First-principles data

At the hybrid DFT (HSE06) level, TaW4Mo4 (space group I4/mmm) shows a density of states within about 0.2 eV of the Fermi energy of 0.358 states/eV per atom. At the DFT-LDA level, RhLi7 (space group Fm-3m, #225) shows a density of states within about 0.2 eV of the Fermi energy of 0.397 states/eV per atom. According to DFT-LDA, CaIrAl4Si2 (space group P4/mmm) (+2.4% shear strain between [100] and [001]) has a density of states within about 0.2 eV of the Fermi energy of 0.205 states/eV per atom. According to hybrid DFT (HSE06), WPdNi2Ge2 (space group P4mm, #99) (+3.38% shear deformation between [110] and [001]) has a density of states within about 0.2 eV of the Fermi energy of 0.444 states/eV per atom, a strain energy Es of 2.923 meV atom⁻¹ and a shear stress of 2.068 GPa. According to r2SCAN+SOC, Cs2NaZnF6 (space group Fm-3m, #225) (remark: doubtful: the average over energy may be far from the value at the Fermi level itself, and can even change the other way) has a density of states within about 0.2 eV of the Fermi energy of 0.920 states/eV per atom. At the optB86b-vdW level, SnHfMoS6 (space group P3m1) (at 2 GPa) shows a density of states within about 0.2 eV of the Fermi energy of 0.209 states/eV per atom. According to DFT (PBEsol), AgCu4AuSn2 (space group Pmm2, #25) has a density of states within about 0.2 eV of the Fermi energy of 0.262 states/eV per atom. According to DFT (PBEsol), Al (aluminum) has a density of states within about 0.2 eV of the Fermi energy of 0.408 states/eV per atom, an average band velocity magnitude at EF of 14.30 10⁵ m/s, a G_Hill of 30.54 GPa, an E_Hill of 81.59 GPa, an elastic constant C11 of 117.5 GPa and an elastic constant C12 of 65.52 GPa. Experiment gives it a shear modulus of 26 GPa (fcc), a Young's modulus of 71 GPa (in tension), a C11 of 108.2 GPa (fcc, single crystal, 298 K) and a C12 of 62 GPa (fcc, single crystal, 298 K). According to SCAN, CoPd (space group Pm-3m) (on the lattice of CoNi) has a density of states within about 0.2 eV of the Fermi energy of 0.652 states/eV per atom, an average band velocity magnitude at EF of 5.378 10⁵ m/s, a spin polarisation of the electronic states near the Fermi level of -75.85 % and a largest atomic spin magnetic moment of 2.008 Bohr magnetons. In the lab, unstrained CoPd (alloy, Fm-3m) shows an ordered moment of 2 μB (for Co, neutron diffuse scattering). According to LAK, IrPd2NiSi4 (space group Pm, #6) has a density of states within about 0.2 eV of the Fermi energy of 0.225 states/eV per atom. According to TM, Nb2Cr3Mo4 (space group P-3m1, #164) has a density of states within about 0.2 eV of the Fermi energy of 0.572 states/eV per atom. At the SCAN level, In (indium) (space group Pm-3n, #223) shows a density of states within about 0.2 eV of the Fermi energy of 0.505 states/eV per atom. At the DFT (r2SCAN) level, TaNb4N5 (space group R-3m) (at 6 GPa) shows a density of states within about 0.2 eV of the Fermi energy of 0.445 states/eV per atom. According to DFT (r2SCAN), Sr2Pt3ZnGe4 (space group P-4m2) has a density of states within about 0.2 eV of the Fermi energy of 0.388 states/eV per atom. At the r2SCAN+D3(BJ) level, TaMoS2Te2 (space group R3m, #160) shows a density of states within about 0.2 eV of the Fermi energy of 0.528 states/eV per atom. According to DFT (PBEsol), Ba3Cu (space group Cmmm) has a density of states within about 0.2 eV of the Fermi energy of 1.356 states/eV per atom and an average band velocity magnitude at EF of 2.228 10⁵ m/s. According to DFT (PBEsol), V2GaB (space group P63/mmc, #194) (using the V2GaC cell parameters) has a density of states within about 0.2 eV of the Fermi energy of 0.319 states/eV per atom, a G_Hill of 125.4 GPa, an E_Hill of 313.7 GPa, an elastic constant C11 of 343.5 GPa, an elastic constant C12 of 137.1 GPa and an elastic constant C13 of 144.3 GPa. According to DFT (r2SCAN), InPd6Te (space group P4/mmm, #123) has a density of states within about 0.2 eV of the Fermi energy of 0.460 states/eV per atom. According to DFT (PBEsol), Rh2CoPb (space group I4/mmm) (+4.5% shear strain between [001] and [100]) has a density of states within about 0.2 eV of the Fermi energy of 1.109 states/eV per atom, an average band velocity magnitude at EF of 2.485 10⁵ m/s, a spin polarisation of the electronic states near the Fermi level of -54.79 %, a largest atomic spin magnetic moment of 1.758 Bohr magnetons, a strain energy Es of 8.350 meV atom⁻¹ and a shear stress of 3.967 GPa. At the DFT (r2SCAN) level, HfNbCGe (space group P-3m1, #164) (+2.4% biaxial (11-20) strain at constant perpendicular cell length) shows a density of states within about 0.2 eV of the Fermi energy of 0.375 states/eV per atom, a strain energy Es of 21.37 meV atom⁻¹ and a mean in-plane stress σ∥ (positive = tensile) of 9.034 GPa. At the LDA (VWN) level, L12 Ag3In (+2.4% [110] uniaxial strain, lateral dimensions fixed) shows a density of states within about 0.2 eV of the Fermi energy of 0.304 states/eV per atom and an average band velocity magnitude at EF of 12.11 10⁵ m/s. According to MS-B86bl, Ta8Si (space group I4/mmm, #139) has a density of states within about 0.2 eV of the Fermi energy of 0.877 states/eV per atom. According to r2SCAN+SOC, Ag2Se3 (space group Immm, #71) has a density of states within about 0.2 eV of the Fermi energy of 0.335 states/eV per atom. According to OFR2, TlGeTe3 (space group P21/m, #11) (pressurized to 2 GPa) (remark: doubtful: the cells may differ in a second way, such as a distortion that only some of them made, so their differences needn't come from the stated change) has a density of states within about 0.2 eV of the Fermi energy of 0.388 states/eV per atom. At the DFT (PBEsol) level, ordered W1.5Mo0.5Si (space group Fmm2, #42) (-2% [100] uniaxial strain) shows a density of states within about 0.2 eV of the Fermi energy of 0.617 states/eV per atom, a strain energy Es of 6.327 meV atom⁻¹ and a uniaxial stress σ (positive in tension) of -6.893 GPa. At the OFR2 level, UCo2Ge2 (space group I4/mmm, #139) (remark: doubtful: the run may have ended in a false, metastable or unconverged electronic or spin state) shows a density of states within about 0.2 eV of the Fermi energy of 0.879 states/eV per atom, a spin polarisation of the electronic states near the Fermi level of 10.25 % and a largest atomic spin magnetic moment of 1.935 Bohr magnetons. According to OFR2, TiCr5Tl2 (space group P-4m2) has a density of states within about 0.2 eV of the Fermi energy of 0.683 states/eV per atom. At the DFT (PBEsol) level, MoTiCSi (space group R3m, #160) (pressurized to 1.5 GPa) shows a density of states within about 0.2 eV of the Fermi energy of 0.787 states/eV per atom and an average band velocity magnitude at EF of 3.524 10⁵ m/s. At the DFT (PBEsol) level, ordered Zr0.5Ti0.5Ir3 (space group Fm-3m, #225) shows a density of states within about 0.2 eV of the Fermi energy of 0.722 states/eV per atom. According to PBEsol+SOC, RuSn2 (space group I4/mcm, #140) (-2.4% [100] uniaxial strain) has a density of states within about 0.2 eV of the Fermi energy of 0.622 states/eV per atom. At the WC level, TiMnPt2 (space group P4/mmm, #123) shows a density of states within about 0.2 eV of the Fermi energy of 0.735 states/eV per atom, an average band velocity magnitude at EF of 3.492 10⁵ m/s, a spin polarisation of the electronic states near the Fermi level of -43.15 %, a largest atomic spin magnetic moment of 2.836 Bohr magnetons and an orbital magnetic moment μL of the most magnetic species of 0.049 Bohr magnetons. According to DFT (r2SCAN), LaY5IrSe2 (space group Amm2) has a density of states within about 0.2 eV of the Fermi energy of 0.795 states/eV per atom.